α-Po: theory against experiment

Density: calculated: r²SCAN 9.343 g/cm³; r2SCAN+rVV10 9.51 g/cm³ | measured: 9.31 g/cm³ (simple cubic, 298 K); 9.196 g/cm³ (α, 298 K); 9.3 g/cm³ (α, simple cubic); 9.32 g/cm³ (α, cubic, 293 K)
Volume: calculated: r²SCAN 37.14 Å³/atom; WC 36.48 Å³/atom; MS-B86bl 36.21 Å³/atom; HSE 36.16 Å³/atom; GGA-PBEsol 35.84 Å³/atom; r2SCAN+rVV10 36.47 Å³/atom; PET-MAD-S 1.6 (machine-learned potential) 36.82 Å³/atom | measured: 37.43 Å³/atom (283 K, diffraction)
Cohesive energy: calculated: r2SCAN+rVV10 2.44 eV/atom | measured: 1.5 eV per atom (simple cubic); 146 kJ/mol, or 1.51 eV per atom (atomisation enthalpy); 144 kJ/mol, or 1.49 eV per atom (0 K); 142 kJ/mol, or 1.47 eV per atom (enthalpy of atomization)